DFT results

Calculations on rhombohedral Ni₂KIO₆ [R3] with PET-OMat-S (machine-learned potential) (remark: not the ground state) yield a bulk modulus B0 of 101 GPa.

With r2SCAN, we obtain for orthorhombic molybdenum tungsten germanide (MoW₂Ge) [Ama2] an E_f of 0.06 eV/atom.

Calculations on rhombohedral Au₃InSn₃ intermetallic [R3̄] with PBEsol yield a cell volume per atom of 24.3 A^3/atom.

With LDA, we obtain for tetragonal Ti₄AgAl₅ intermetallic [P4/mmm] a calculated band gap of 0.00 eV.

Calculations on monoclinic NbSBr₂ [C2] with r2SCAN+D3(BJ) yield a cell volume per atom of 26.2 A^3/atom.

Calculations on monoclinic tantalum platinum selenide (TaPt₃Se₈) [C2/m] (at 4 GPa) with r2SCAN+rVV10 yield a cell volume per atom of 20.3 A^3/atom.

With MS-B86bl, we obtain for tetragonal scandium palladium aluminum germanide (Sc₂PdAl₄Ge₂) [I4/mmm] a DOS near EF (about ±0.2 eV) of 0.357 states/eV per atom.

Calculations on monoclinic calcium vanadium oxide (Ca₂V₃O₈) [C2/m] ((001) biaxial strain, ε∥ = +1.5%, ε⊥ = 0) with LDA yield a total magnetic moment per atom of 0.23 Bohr magnetons per atom.

With DD-r2SCANH, we obtain for C28H20N2O2S2 [P21/c] (at 1.5 GPa) a calculated band gap of 2.36 eV.

Calculations on tetragonal Ga₂Ir₄Sr₄SiGe [I4mm] with PBEsol yield an E_f of -0.60 eV/atom.

Calculations on rhombohedral iron gallium germanide (Fe₄GaGe₃) [R3] with TM yield a total magnetic moment per atom of 0.66 Bohr magnetons per atom.

With PBEsol, we obtain for IrIn2 [Fddd] (-2.25% uniaxial strain along [100], other dimensions held) a DOS near EF (about ±0.4 eV) of 0.512 states/eV per atom, a total energy per atom referenced to zero strain of 6.545 meV atom⁻¹ and a stress along the uniaxial loading direction (positive for tension) of -4.852 GPa.

Calculations on antiperovskite Ca3SnO [Pm-3m] (at 2 GPa) with r2SCAN (remark: doubtful: the gap is so narrow that the bands may be crossed or inverted) yield a calculated smallest valence-to-conduction band gap at the same k-point of 0.098 eV.

With r2SCAN, we obtain for α-NiS [P63/mmc] (-1.5% biaxial strain in the (0001) plane) a DOS near EF (about ±0.2 eV) of 0.634 states/eV per atom, an average electron speed at the Fermi level of 3.462 10⁵ m/s, a total energy per atom referenced to zero strain of 4.536 meV atom⁻¹ and a mean in-plane stress (negative in compression) of -3.596 GPa.

Calculations on 3R-copper indium oxide (strained +1.5% in shear between [11̄00] and [112̄0]) with HSE06 yield a nearest-neighbor distance averaged over all atoms of 1.922 Å, a distance from copper to the closest atom in its first coordination shell of 1.838 Å and a maximum first-shell Cu–neighbour separation r_max of 1.838 Å.

Calculations on Zr2PdSi2 [Immm] (+3% uniaxial strain along [010]) with r2SCAN yield a maximum first-shell Pd–neighbour separation r_max of 2.460 Å and an average Poisson strain of -0.793 %.

With PBEsol, we obtain for tetragonal Hf₂RuNiBi₂ intermetallic [I4̄2d] a c13 of 87.51 GPa, a c33 of 222.4 GPa, a c44 of 56.04 GPa, a Poisson's ratio from the Hill-averaged bulk and shear moduli of 0.302, a longitudinal sound velocity vl (polycrystalline) of 4.111 km s⁻¹ and an isotropic aggregate VS of 2.188 km s⁻¹.

With r2SCAN+D3(BJ), we obtain for monoclinic W₂NbS₅Te [Cm] (biaxially strained by -1.5% in the (010) plane) a lattice parameter along the a axis of 12.54 Å, a cell parameter along the b axis of 3.311 Å, a c-axis length of 9.820 Å, a ρ of 7.188 g cm⁻³, a nearest-neighbor distance averaged over all atoms of 2.436 Å and a distance from tungsten to the closest atom in its first coordination shell of 2.373 Å.

Calculations on tetragonal InAg₂SbSe₄ [I4̄m2] (biaxially strained by -0.5% in the (001) plane) with HSE06 yield a calculated band gap of 0.00 eV.

With PBEsol, we obtain for hexagonal Au₂SnBi intermetallic [P6̄m2] (ordered P6̄m2 structure with 100% unlike-atom pairs) a DOS near EF (about ±0.4 eV) of 0.403 states/eV per atom and an energy relative to the P3m1 ordering of 2.189 meV atom⁻¹.

With EV93, we obtain for triclinic potassium gallium bromide (KGaBr₆) [P1] a mean electronic dielectric constant ε∞ of 2.955 and a directionally averaged long-wavelength refractive index of 1.719.

Calculations on trigonal SnCaTeO₆ [P312] with HSE06+BSE yield a binding energy of the first direct exciton of 1.046 eV, an optical gap (lowest bright exciton) of 3.904 eV and a real part of the complex refractive index at 589 nm with excitonic effects of 1.913.

With Tersoff (force field), we obtain for monoclinic GeSi₇ [Cm] (biaxially strained by -0.8% in the (010) plane) a cell volume per atom of 20.1 A^3/atom.

With r2SCAN+D3(BJ), we obtain for thiourea phase V (thiocarbamide) (at 8 GPa) a cell volume per atom of 7.9 A^3/atom. Measurements on CH4N2S (Pnma) at ambient pressure find a volume of 11.27 Å³/atom (diffraction).

Calculations on C6Br6 [P21/c] (-1.5% biaxial strain in the (100) plane) with HSE06+D3 yield a lattice parameter along the a axis of 8.709 Å, a cell parameter along the b axis of 4.103 Å, a c-axis length of 17.03 Å, a ρ of 3.363 g cm⁻³, a nearest-neighbor distance averaged over all atoms of 1.634 Å and a distance from carbon to the closest atom in its first coordination shell of 1.397 Å.

Calculations on C6H2F4O2 [P21/c] (at 2 GPa) with r2SCAN+D3(BJ) yield a cell volume per atom of 9.4 A^3/atom.

With MS-PBEl, we obtain for tetragonal Hf₃SiO₈ [I4̄2m] a cell volume per atom of 10.6 A^3/atom.

With r2SCAN+D3(BJ), we obtain for Mo2ReSnS8 [Pmm2] (Pmm2 order with 0% unlike pairs) a cell volume per atom of 19.0 A^3/atom.

With HSE06, we obtain for Ti2NiAl3 [R-3m] (on the lattice of Hf2NiAl3) an isotropic aggregate VS of 4.239 km s⁻¹ and a ΘD (elastic) of 549.3 K.

With PET-OMat-S (machine-learned potential), we obtain for tetragonal MoCr₈ intermetallic [I4/mmm] a lowest optical phonon frequency at Γ (imaginary shown as negative) of 157.9 cm⁻¹.

Calculations on rhombohedral As₂S₂Se [R3̄m] with rev-vdW-DF2 yield an E_f of -0.15 eV/atom.

Calculations on triclinic C₇H₆N₄Se [P1̄] with r2SCAN+D3(BJ) yield a cell volume per atom of 10.9 A^3/atom.